compound	symmetry	case	method	remark	result	experimental value
orthorhombic Nb2HfC	Cmmm	-	WC	-	density of states N(E) averaged over approximately EF ± 0.2 eV 0.546 states/eV per atom; mean Fermi speed 3.493 10⁵ m/s	-
tetragonal Ga3Ti4Y4Ge	I4mm	-	r2SCAN	doubtful	GH 48.48 GPa; Young's modulus (Voigt–Reuss–Hill average) 120.7 GPa; c11 183.7 GPa; c12 16.52 GPa; c13 42.69 GPa; c33 138.7 GPa	-
orthorhombic Tl3NaBr4	Cmmm	+3% uniaxial strain along [010], other dimensions held	PBEsol	-	lowest ω_opt(Γ) (< 0 if imaginary) 21.99 1/cm; relative permittivity εr (electronic contribution, averaged over directions) 4.636; isotropically averaged refractive index n(λ → ∞) 2.153	-
ZnCdInPN4	Pc	-	r2SCAN+D4	doubtful: it includes the strain energy of another functional's geometry	mixing energy relative to Zn2InPN4 and Cd2InPN4 in the Pmn21 structure 8.770 meV/atom	-
double perovskite ScBa2SbO6	-	+2.25% biaxial strain in the (001) plane	HSE06+BSE	-	Eb (lowest direct exciton) 0.480 eV; BSE refractive index at 589 nm 2.160	-
orthorhombic Sn2CdZnSc2	Amm2	-	optPBE-vdW	-	density of states N(E) averaged over approximately EF ± 0.4 eV 0.494 states/eV per atom	-
rhombohedral CrY2N	R-3m	+1.5% biaxial strain in the (0001) plane	LDA	-	net magnetic moment μ 0.96 Bohr magnetons per atom	-
cubic TiZrCl6	Fm-3m	-	vdW-DF-C09	not the ground state; doubtful: it includes the strain energy of another functional's geometry	heat of formation -1.81 eV atom⁻¹	-
Ba2TiPbO6	Fm-3m	-	LDA	doubtful: it includes the strain energy of another functional's geometry	heat of formation -2.82 eV atom⁻¹	-
trigonal ZrHf2S4Te2	P3m1	-	optB88-vdW	-	heat of formation -1.47 eV atom⁻¹	-
monoclinic Pb7S2Se2Te3	C2/m	-	PBEsol	without LO-TO splitting	maximum zone-center phonon frequency (no LO-TO splitting) 182 1/cm	-
hcp Co	-	-	PBEsol+SOC	-	net magnetic moment μ 1.58 Bohr magnetons per atom	saturation moment per atom = 1.71 μB
monoclinic Rb2H2Te	C2/c	-	DD-RSH-CAM	doubtful: the step to a band edge, which was taken from another method's bands, may not hold here	calculated Eg^dir 5.086 eV	-
trigonal BiZnCsF6	P312	-	PBEsol	-	GH 7.93 GPa; Young's modulus (Voigt–Reuss–Hill average) 21.62 GPa; c11 50.31 GPa; c12 36.87 GPa; c13 16.35 GPa	-
orthorhombic Hg5Se3Te2	Imm2	-	Stillinger-Weber (force field)	-	lowest ω_opt(Γ) (< 0 if imaginary) 34.25 1/cm	-
double perovskite WMnBa2O6	-	-	WC	not the ground state	largest atomic spin magnetic moment 4.508 μ_B	ordered moment = 4.5 μB (cubic double perovskite, for Mn, 2 K, neutron powder diffraction)
triclinic TaP2	P-1	-	r2SCAN	-	cell volume per atom 15.9 Å3/atom	-
tetragonal Al2Ga2SrBa	P4mm	-	r2SCAN+SOC	doubtful	density of states N(E) averaged over approximately EF ± 0.2 eV 0.154 states/eV per atom	-
orthorhombic RbH2I	Pmmn	on the lattice of CsH2I	HISS	-	calculated band-gap energy 5.61 eV	-
CaNi2Sn2O7	I4/mmm	-	PBEsol	not the ground state	speed of sound (shear waves, polycrystal) 3.116 km s⁻¹; ΘD (elastic) 459.0 K	-
2H-CuScO2	-	+2% uniaxial strain along [0001], other dimensions held	LDA	-	calculated Eg^dir 2.290 eV	unstrained CuScO2 (3-layer polytype, R-3m): optical gap = 3.88 eV (powder, UV-vis absorption spectra)
AuAlSe2	P-4m2	-	TASK	-	me* 0.18 m_e	-
ScZrRuZn	F-43m	-	HSE06	doubtful: it includes the strain energy of another functional's geometry	heat of formation -0.54 eV atom⁻¹	-
monoclinic LiGeTaO5	C2/c	-	optB88-vdW	-	calculated band-gap energy 3.51 eV	-